{"compound": "hexagonal RbCdIn2P3", "space_group": "P63/mmc", "method": "r²SCAN", "atomic volume [Å³/atom]": 27.1}
{"compound": "hexagonal EuZr4S5", "space_group": "P-6m2", "method": "r²SCAN", "remark": "the magnetic order is undecided", "largest local moment [μ_B]": 6.80, "saturation magnetization [T]": 0.44, "magnitude of the spin polarization at the Fermi level [%]": 59, "FM stabilisation energy against the most favourable competing order [meV per magnetic atom]": 0.0}
{"compound": "Ca2Mn5Ga3", "space_group": "I4/mmm", "method": "r²SCAN", "remark": "the magnetic order is undecided", "magnetic moment per atom [Bohr magnetons per atom]": 1.17}
{"compound": "rhombohedral (SF3)(BF4)", "space_group": "R3m", "measured": "(SF3)(BF4) (Pnma): volume 13.77 Å³/atom (diffraction)", "method": "r²SCAN+D4", "atomic volume [Å³/atom]": 14.3}
{"compound": "Zr2Br3Cl3", "space_group": "P-62m", "method": "r²SCAN+rVV10", "volumetric mass density [g/cm³]": 3.80, "energy relative to the most stable decomposition products [meV atom⁻¹]": 6, "cohesive energy of the solid [eV per atom]": 4.39}
{"compound": "trigonal SrCa2F6", "space_group": "P-3m1", "method": "r²SCAN+rVV10", "magnetic moment per atom [Bohr magnetons per atom]": 0.00}
{"compound": "CsSeF7", "space_group": "R3", "method": "r²SCAN", "atomic volume [Å³/atom]": 18.1}
{"compound": "Ca2PbO4", "space_group": "Pbam", "method": "r²SCAN+rVV10", "modulus of rigidity [GPa]": 61, "E-modulus [GPa]": 156}
{"compound": "monoclinic LaBiOS2", "space_group": "P21/m", "method": "r²SCAN+rVV10", "atomic volume [Å³/atom]": 22.9}
{"compound": "tetragonal Na2CuAlP2", "space_group": "P-4m2", "method": "HSE06", "computed min. direct gap [eV]": 1.55}
{"compound": "tetragonal NaOH", "space_group": "I41md", "measured": "NaOH (P21/m): volume 10.98 Å³/atom (diffraction)", "method": "r²SCAN", "atomic volume [Å³/atom]": 9.4}
{"compound": "Li4MgSi", "space_group": "P6/mmm", "method": "PBE", "volumetric mass density [g/cm³]": 1.39, "cohesive energy of the solid [eV per atom]": 2.27, "D(E_F) [per eV per atom]": 0.19}
{"compound": "triclinic TlFeSbBr6", "space_group": "P-1", "method": "r²SCAN+rVV10", "remark": "the magnetic order is undecided", "largest local moment [μ_B]": 3.57, "saturation magnetization [T]": 0.16, "FM stabilisation energy against the most favourable competing order [meV per magnetic atom]": 0.0}
{"compound": "PtTe", "space_group": "R-3m", "method": "r²SCAN+rVV10", "volumetric mass density [g/cm³]": 11.69, "cohesive energy of the solid [eV per atom]": 4.68, "D(E_F) [per eV per atom]": 0.443}
{"compound": "monoclinic LiNiMn2O6", "space_group": "C2/m", "method": "r²SCAN", "volumetric mass density [g/cm³]": 4.39, "energy relative to the most stable decomposition products [meV atom⁻¹]": 49, "cohesive energy of the solid [eV per atom]": 4.80}
{"compound": "monoclinic PdI2Br", "space_group": "Cc", "method": "r²SCAN+rVV10", "volumetric mass density [g/cm³]": 5.99, "energy relative to the most stable decomposition products [meV atom⁻¹]": 6, "cohesive energy of the solid [eV per atom]": 2.47}
{"compound": "rhombohedral Li4NCl", "space_group": "R-3m", "method": "r²SCAN", "volumetric mass density [g/cm³]": 1.71, "energy relative to the most stable decomposition products [meV atom⁻¹]": -10, "cohesive energy of the solid [eV per atom]": 3.07}
{"compound": "tetragonal RbAuBr2", "space_group": "I4/mcm", "method": "r²SCAN", "magnetic moment per atom [Bohr magnetons per atom]": 0.00}
{"compound": "trigonal RaSr2Bi2", "space_group": "P-3m1", "method": "r²SCAN+rVV10", "atomic volume [Å³/atom]": 45.7}
{"compound": "orthorhombic MnFeMoO6", "space_group": "I212121", "method": "PBE", "volumetric mass density [g/cm³]": 1.48, "energy relative to the most stable decomposition products [meV atom⁻¹]": 105, "cohesive energy of the solid [eV per atom]": 5.36}
{"compound": "Mg3Rh3PtBi", "space_group": "R-3m", "method": "r²SCAN", "E_form [eV per atom]": -0.51}
{"compound": "Cs2KSrF6", "space_group": "Fm-3m", "method": "r²SCAN", "volumetric mass density [g/cm³]": 3.74, "cohesive energy of the solid [eV per atom]": 3.86, "D(E_F) [per eV per atom]": 0.86}
{"compound": "trigonal Rb2Mn3Cl8", "space_group": "P-3m1", "method": "r²SCAN+rVV10", "E_form [eV per atom]": -1.79}
{"compound": "BaMg2Sb2", "space_group": "I4/mmm", "method": "HSE06", "computed VBM–CBM gap [eV]": 0.91}